Simulation summary

Task: estimate the PBEsol+SOC result for Ba2VO4 (space group I4/mmm) (+3% biaxial strain in the (100) plane).
Answer: magnetic moment 0.11 μ_B/atom

Task: estimate the r2SCAN meta-GGA result for Pd2Co3In3 intermetallic (space group P-62m).
Answer: magnetic moment 0.64 μ_B/atom

Task: estimate the HSE06 hybrid DFT result for SrMn2Sn2 intermetallic (space group I4/mmm).
Answer: magnetic moment 0.00 μ_B/atom

Q: What does DFT-LDA give for VCo intermetallic (space group Pm-3m)?
A: The magnetic moment is 0.85 μ_B/atom.

In experiments on MnFeNiGa (F-43m), the saturation moment per atom is 0.8625 μB (5 K, SQUID magnetometry).
Task: estimate the DFT-LDA result for MnFeNiGa intermetallic (space group F-43m).
Answer: magnetic moment 1.00 μ_B/atom

Q: What does MN15-L give for LaNiO2 (lanthanum nickel oxide) (space group P4/mmm) (-3% (100) biaxial strain)?
A: The magnetic moment is 0.16 μ_B/atom.

Q: What does r2SCAN+rVV10 give for BaSrLaRuO6 (space group R3) (+1.5% [11-20] uniaxial strain) (remark: not the ground state)?
A: The magnetic moment is 0.30 μ_B/atom.

Measurements on BiFeO3 (perovskite) find a saturation moment per atom of 0.01 μB (in a saturating field, 5 K, weak ferromagnetism of canted antiferromagnet, epitaxial film, SQUID magnetometry).
Q: What does DSH give for rhombohedral BiFeO3 (space group R3c)?
A: The magnetic moment is 0.00 μ_B/atom.

Q: What does r2SCAN+rVV10 give for CoPt8 (space group I4/mmm) (+1.5% biaxial strain in the (001) plane, other dimensions held)?
A: The magnetic moment is 0.47 μ_B/atom.

Q: What does DFT (PBEsol) give for HfTiMoCo (space group P4mm) (on the lattice of HfTiMoPt)?
A: The magnetic moment is 0.08 μ_B/atom.

Task: estimate the MGGAC result for Eu4MgSe2Te3 (space group R3m).
Answer: magnetic moment 2.80 μ_B/atom

Task: estimate the DFT (PBEsol) result for ZrFe4Au intermetallic (space group F-43m) (-1.5% equibiaxial strain in (001), other strain components zero).
Answer: magnetic moment 1.20 μ_B/atom

Task: estimate the PBEsol+SOC result for CaCoOS (space group Cmc21).
Answer: magnetic moment 0.00 μ_B/atom

Q: What does DFT-LDA give for alpha-MnSe (remark: not the ground state)?
A: The magnetic moment is 1.96 μ_B/atom.

Task: estimate the HSEsol result for CrFe4Co intermetallic (space group F-43m).
Answer: magnetic moment 2.76 μ_B/atom

Task: estimate the DFT (PBEsol) result for PtNiCu2 intermetallic (space group Pmm2).
Answer: magnetic moment 0.06 μ_B/atom